First-principles data

Crystal & Space group & System & Theory & Remark & Result & observed \\
\hline
Hf2Te3S3 & - & I substituting for Te (site 3 of 3) in a sheet, under +1% of biaxial strain in its plane, 1 in 12 & DFT-r2SCAN & - & theoretical energy separation between the highest filled and lowest empty states 0.000 eV & - \\
Na$_8$Mg$_3$InPb$_4$ & P$\bar{6}$m2 & - & PET-OMAD-S (machine-learned potential) & - & ΔE$_f$ -0.15 eV atom⁻¹ & - \\
RuFeCl$_6$ & R3 & 2D sheet, 1 monolayer & rev-vdW-DF2 & doubtful & cleavage energy E$_{cl}$ 0.26 J m⁻² & - \\
TiNbO$_4$(100) surface & I$\bar{4}$m2 & d$_{slab}$ = 3.9 Å & DFT-PBE & - & work function Φ 3.96 eV & - \\
Mg$_6$S$_2$Se$_3$Te & Pm & - & DFT (LDA) & doubtful: it includes the strain energy of another functional's geometry & ΔE$_f$ -1.18 eV atom⁻¹ & - \\
Ta$_2$O$_5$ & Pbam & neutral Ta self-interstitial, supercell of 28 atoms & DFT-PBEsol & - & maximum displacement of a host atom from its unrelaxed position 0.639 Å & - \\
ordered TiGe$_{0.5}$Si$_{1.5}$ & C2 & neutral Si-on-Ti antisite defect (next to 3 Ge and 7 Si), 36-atom supercell, elemental reference states & DFT-r2SCAN & doubtful: it includes the strain energy of another functional's geometry & ΔE$_f$ 4.72 eV & - \\
Hf$_2$SnS$_3$Se$_3$ & - & substitutional Te on the Se site (site 3 of 3) in a sheet, on 1 of 9 sublattice sites & DFT-PBE & - & a-axis lattice constant 3.748 Å; b 19.50 Å; thickness t measured between outermost atomic centres 3.553 Å; ⟨d$_{NN}$⟩ (dopant site, 3-fold coordination) 2.921 Å; change in the in-plane area per atom 0.704 % & - \\
ReCoP(010) surface & Pnma & d$_{slab}$ = 5.7 Å & DFT-PBE & - & work function Φ 5.08 eV & - \\
ordered W$_{0.5}$Mo$_{0.5}$B$_2$ & R3m & substitutional C on the B site (site 3 of 4), 6.25% C doping & DFT (LDA) & - & density of states N(E) averaged over approximately E$_F$ ± 0.4 eV 0.289 states/eV per atom & - \\
diamond cubic Si(110) surface & Fd$\bar{3}$m & hydrogen-terminated film, 9.6 Å thick & DFT-PBE & - & ionization potential 4.72 eV & - \\
wurtzite InP & P63mc & (10-10) surface, 14.6 Å film & HSE06@PBE & - & theoretical smallest direct gap 1.430 eV & InP (P63mc): band gap = 1.42 eV (nanostructure, 300 K, photoluminescence) \\
Ge3Si & R3m & neutral Si-on-Ge antisite (next to 3 Ge and 1 Si), 28-atom cell, Ge-rich & PET-OMAD-S (machine-learned potential) & - & ΔE$_f$ -0.03 eV & - \\
TiNbCN & P3m1 & substitutional W on the Ti site, on 1 of 9 sublattice sites & DFT (LDA) & - & density of states N(E) averaged over approximately E$_F$ ± 0.4 eV 0.346 states/eV per atom & - \\
ordered W$_{0.25}$Mo$_{0.75}$Se$_{0.75}$Te$_{1.25}$ & P3m1 & neutral Mo-on-Se antisite defect (site 2 of 3), supercell of 36 atoms & r2SCAN+rVV10 & - & theoretical energy separation between the highest filled and lowest empty states 0.000 eV & - \\
ZnHfSb$_2$ & R3m & neutral interstitial Cu atom, supercell of 28 atoms & mBJ & doubtful & total spin magnetic moment of the cell 0.000 μ_B; maximum local spin moment 0.001 μ_B & - \\